crystal & symmetry & case & theory & remark & result & experimental value \\
\hline
Ca$_{3}$SiO & Imma & - & PBEsol0 & - & calculated widest DOS gap near the Fermi level E$_{F}$ 1.039 eV; calculated ε(lowest unoccupied) − ε(highest occupied) 1.039 eV & band gap = 0.87 eV (powder, diffuse reflectance) \\
AlBiO$_{3}$ & - & (001)-oriented film, thickness: approx. 10 Å, indexing: ordered cell & HSE06 & - & electron affinity (EA) 3.5 eV & - \\
WTaSe$_{4}$ & P$\bar{6}$m2 & molybdenum-for-tungsten substitution (Mo$_{\mathrm{W}}$), 1 in every 4 substituted & r2SCAN+rVV10 & - & ΔE$_{sub}$ -0.5 eV & - \\
PtSn$_{2}$ZrSe$_{8}$ & C2 & freestanding sheet, number of layers: 1 & r2SCAN+rVV10 & - & average electron effective mass 0.53 m_0 & - \\
AlSc$_{7}$N$_{8}$ & P2/m & neutral vacant scandium site (Va$_{\mathrm{Sc}}$) (site 3 of 5), 32-atom supercell & r2SCAN & - & mean outward NN displacement Δr around the defect 0.079 angstrom; largest displacement of a host atom 0.098 angstrom & - \\
Be3N2 & P63/mmc & (10-10) surface, 4.9 Å film & SCAN+rVV10 & - & calculated energy band gap 3.2 eV & Be3N2 (Ia-3): band gap = 3.8 eV (film, ellipsometry) \\
AlAg$_{4}$ & I4/m & - & LDA & - & DOS near E$_{F}$ (about ±0.2 eV) 0.284 states/eV per atom & - \\
Co$_{2}$HfSc & P4/mmm & neutral hafnium on the cobalt site (Hf$_{\mathrm{Co}}$), 32-atom cell, chemical potentials of the pure elements & r2SCAN+rVV10 & doubtful: it includes the strain energy of another functional's geometry & ΔE$_{f}$ 2.9 eV & - \\
NiCeB$_{4}$ & I4/mmm & neutral vacant cerium site (Va$_{\mathrm{Ce}}$) (20-fold site), 24-atom supercell & N12 & - & DOS near E$_{F}$ (about ±0.4 eV) 1.031 states/eV per atom & - \\
(11$\bar{2}$0) OsRuSrO$_{6}$ surface & P312 & t$_{film}$ = 7.9 Å & r2SCAN & doubtful: the gap is so narrow that the bands may be crossed or inverted & calculated energy band gap 0.1 eV & - \\
Al$_{5}$GaSrBa$_{4}$ & P$\bar{6}$m2 & neutral vacant aluminum site (Va$_{\mathrm{Al}}$) (3-fold site), 33-atom supercell & r2SCAN+D4 & - & DOS near E$_{F}$ (about ±0.4 eV) 0.623 states/eV per atom & - \\
Zn$_{2}$Ag$_{2}$Au$_{3}$ & C2/m & aluminum-for-zinc substitution (Al$_{\mathrm{Zn}}$), 1 in every 8 substituted & PET-MAD-S 1.6 (machine-learned potential) & - & ΔE$_{sub}$ -0.1 eV & - \\
Ga$_{4}$As$_{3}$Sb & I$\bar{4}$2m & neutral gallium on the arsenic site (Ga$_{\mathrm{As}}$) (site 1 of 2), 40-atom cell, chemical potentials of the pure elements & HSE06 & doubtful: it includes the strain energy of another functional's geometry & ΔE$_{f}$ 2.5 eV & - \\
Pd$_{2}$Pt$_{4}$V & C2/m & - & PBEsol & - & B$_{0}$ 263 GPa & - \\
YCoSn & Pnma & Pt substituting for Co, 1 in 8 & PBEsol & doubtful & DOS near E$_{F}$ (about ±0.4 eV) 0.764 states/eV per atom; electron spin polarization in an energy window around E$_{F}$ 0.94 %; M$_{tot}$ per cell 0.396 μ_B; maximum local spin moment 0.635 μ_B & - \\
TiV2Cr & P4/mmm & - & r2SCAN & - & ΔE$_{f}$ 0.1 eV/atom & - \\
Cu$_{2}$Zr$_{2}$Si$_{2}$AsP & P4mm & neutral vacant arsenic site (Va$_{\mathrm{As}}$), 32-atom supercell & PBEsol & - & DOS near E$_{F}$ (about ±0.4 eV) 0.234 states/eV per atom & - \\
ScIBr & P2$_{1}$/m & freestanding sheet, number of layers: 1 & HSE06+D3(BJ) & - & calculated energy band gap 0.0 eV & - \\
HfNb2AlC2 & P63/mmc & - & PET-OMat-S (machine-learned potential) & - & Voigt–Reuss–Hill shear modulus 124.7 GPa; aggregate Young's modulus Y (VRH) 305.3 GPa; elastic constant C$_{11}$ 339.1 GPa; elastic constant C$_{12}$ 95.93 GPa; elastic constant C$_{13}$ 119.0 GPa; elastic constant C$_{33}$ 313.9 GPa & - \\
CuGeAsS & R3m & Ga substituting for Ge, 1 in 13 & HSE06 & doubtful: it includes the strain energy of another functional's geometry & ΔE$_{sub}$ -0.4 eV & - \\
KF (potassium fluoride) & Pm$\bar{3}$m & (110) face, t$_{film}$ = 13.5 Å & PET-MAD-S 1.6 (machine-learned potential) & - & surface formation energy 0.4 J/m2 & - \\
AgNa$_{5}$As$_{2}$ & C2/m & - & M06-HF & - & E$_{onset}$ (α = 10 μm⁻¹) 5.486 eV; optical reflectivity at a wavelength of 589 nm 13.12 %; index of refraction at 589 nm 2.136; extinction coefficient at 589 nm 0.000; index of refraction at 193 nm 2.913; extinction coefficient at 193 nm 1.294 & - \\
Pd$_{5}$TiSb & P4/mmm & neutral vacant titanium site (Va$_{\mathrm{Ti}}$), 28-atom cell, chemical potentials of the pure elements & r2SCAN & - & ΔE$_{f}$ 2.4 eV & - \\
TiRu3Al2 & P4/mmm & (110) surface, 8.5 Å film & HSE06 & - & DOS near E$_{F}$ (about ±0.2 eV) 0.368 states/eV per atom & - \\
(101) Ru$_{3}$MnV$_{2}$ surface & P4/mmm & t$_{film}$ = 11.3 Å & PET-OMat-S (machine-learned potential) & not the ground state & surface formation energy 2.6 J/m2 & - \\
YZnGa5 & P4/mmm & - & r2SCAN & - & unit-cell parameter a 4.412 angstrom; c-axis length 6.780 angstrom & - \\
(100) GaCd$_{2}$AgO$_{4}$ surface & I$\bar{4}$2m & t$_{film}$ = 12.8 Å & r2SCAN & - & calculated minimum direct band gap 0.517 eV & - \\
(101) AuZr$_{4}$As surface & P4/mcc & t$_{film}$ = 6.3 Å & r2SCAN+SOC & doubtful: it includes the strain energy of another functional's geometry & surface formation energy 1.7 J/m2 & - \\
Cu$_{3}$ScY$_{2}$ & P4/mmm & neutral vacant scandium site (Va$_{\mathrm{Sc}}$), 24-atom cell, chemical potentials of the pure elements & PBEsol & - & ΔE$_{f}$ 2.7 eV & - \\
Ga$_{4}$Pt$_{3}$IrLa$_{2}$ & C222 & zinc-for-gallium substitution (Zn$_{\mathrm{Ga}}$) (site 2 of 3), 1 in every 12 substituted & r2SCAN & - & ΔE$_{sub}$ 0.5 eV & - \\
Hg$_{2}$Cd$_{2}$SrBa & Imm2 & - & PBEsol & - & DOS near E$_{F}$ (about ±0.4 eV) 0.660 states/eV per atom; ΔE$_{mix}$ vs. F$\bar{4}$3m BaSrHg$_{4}$ and F$\bar{4}$3m BaSrCd$_{4}$ -14.20 meV/atom & - \\
(10$\bar{1}$0) Ni$_{2}$W surface & P6/mmm & t$_{film}$ = 14.0 Å & r2SCAN & - & surface formation energy 2.9 J/m2 & - \\